Formula	Space group	System	Functional	Remark	Result	observed
Cu2Ga2S3Se	C2, no. 5	-	PET-OMat-S (machine-learned potential)	-	volume 19.9 Å³/atom	-
Ga3PAs2	P3m1	-	GFN1-xTB (tight binding)	-	bulk modulus 61 GPa	-
intermetallic TaTiRu2Co2	Imm2, no. 44	under biaxial strain of -4.5% in the (010) plane	DFT (r2SCAN)	-	longest distance from Ru to its first shell of neighbours 2.885 Å; strain normal to the (010) plane 4.761 %	-
zinc indium oxide Zn2In2O5	P6_3/mmc, no. 194	-	MACE-MPA-0 (machine-learned potential)	-	elastic constant C44 44.72 GPa; Poisson's ratio (Hill average) 0.354; longitudinal speed of sound in a polycrystal 5.686 km/s; transverse speed of sound in a polycrystal 2.706 km/s; elastic Debye temperature 380.4 K	-
TaMo3	Immm	-	DFT (PBEsol)	-	density of states within about 0.2 eV of the Fermi level 0.462 states/eV per atom; mean Fermi velocity 7.590 10⁵ m/s; Drude plasma energy (mean over directions) 7.333 eV; resistivity times mean free path, ρλ (mean over directions) 8.280 10⁻¹⁶ Ω m²	-
V8CN	P4/mmm, no. 123	at 9 gigapascals	DFT (PBE)	-	density of states within about 0.2 eV of the Fermi level 1.242 states/eV per atom	-
Ge5SiN8	R-3m, no. 166	-	vdW-DF-cx	-	formation energy -0.28 eV/atom	-
zinc gallium indium oxide Zn2GaIn3O8	Cm, no. 8	-	SevenNet-l3i5 (machine-learned potential)	without LO-TO splitting	highest zone-center phonon frequency 660 cm-1	-
Zn2SSe	P-4m2, no. 115	-	DFT (PBE)	-	volume 21.7 Å³/atom	-
CSi5	P-6m2, no. 187	under biaxial strain of +0.5% in the (0001) plane	DFT (r2SCAN)	-	density of states within about 0.4 eV of the Fermi level 0.100 states/eV per atom; energy relative to the unstrained cell 0.584 meV/atom; mean in-plane stress, positive in tension 1.183 GPa	-
sodium manganese antimonide NaMnSb	P4/nmm, no. 129	-1% [110] uniaxial strain	DFT (PBEsol)	-	volume 22.9 Å³/atom	-
lanthanum palladium germanide LaPd2Ge2	I4/mmm, no. 139	-	DFT (PBEsol)	-	density of states within about 0.2 eV of the Fermi level 0.555 states/eV per atom; Drude plasma energy (mean over directions) 5.029 eV; Drude plasma energy (in the basal plane) 4.362 eV; Drude plasma energy (along c) 6.150 eV; resistivity times mean free path, ρλ (mean over directions) 12.12 10⁻¹⁶ Ω m²; resistivity times mean free path, ρλ (in the basal plane) 15.04 10⁻¹⁶ Ω m²	-
Sr2HfTiO6	P4/mmm	+3% biaxial strain in the (110) plane	DFT (PBEsol)	-	energy relative to the unstrained cell 25.46 meV/atom; mean in-plane stress, positive in tension 10.24 GPa	-
indium aluminum phosphide InAlP2	R3m, no. 160	constrained to the GaAlP2 lattice	HSE06@PBE	-	calculated smallest direct gap 3.015 eV	Al0.5In0.5P (alloy, F-43m): smallest direct gap 2.69 eV (film, 5 K)
WMo3O12	-	sheet, -1% biaxial strain in its plane	DFT (LDA)	doubtful	ionization energy 8.82 eV	-
Hf3Bi2S3	P-62m	-	PET-OMAD-S (machine-learned potential)	-	shear modulus (Hill average) 41.24 GPa; Young's modulus (Hill average) 105.5 GPa; elastic constant C11 166.4 GPa; elastic constant C12 71.45 GPa; elastic constant C13 46.45 GPa; elastic constant C33 93.06 GPa	-
sodium iron oxide Na4FeO3	Cc, no. 9	NSP calculation	DFT (PBEsol)	-	energy relative to the ferromagnetic start 1557 meV per Fe atom	-
Tl2TeCl6	Fm-3m, no. 225	-	DFT (PBEsol)	-	mean electron effective mass 0.43 m_e	-
lithium zinc phosphide (LiZnP)	F-43m, no. 216	-	DFT (PBEsol)	-	calculated smallest direct gap 1.642 eV	-
SiO2	P6222	+2% uniaxial strain along [0001]	DFT (PBEsol)	-	volume 14.1 Å³/atom	unstrained SiO2 (P6222): volume 13.23 Å³/atom (diffraction)
zinc-blende aluminum arsenide	F-43m, no. 216	-	LDA+SOC	doubtful: it includes the strain energy of another functional's geometry	formation energy -0.47 eV/atom	formation enthalpy -28 kcal/mol, or -0.607 eV/atom
barium strontium zirconium oxide Ba4SrZr5O15	Cmmm, no. 65	-	r2SCAN0	-	calculated band gap 5.81 eV	-
gadolinium oxytelluride (Gd2O2Te)	I4/mmm, no. 139	-	MACE-MPA-0+D3(BJ) (machine-learned potential)	-	lowest optical phonon at the zone centre (negative if imaginary) 59.61 cm⁻¹	-
GePtS2Se2	P3m1, no. 156	under biaxial strain of +3% in the (0001) plane	optB88-vdW	doubtful: the average over energy may be far from the value at the Fermi level itself, and can even change the other way	density of states within about 0.4 eV of the Fermi level 0.207 states/eV per atom	-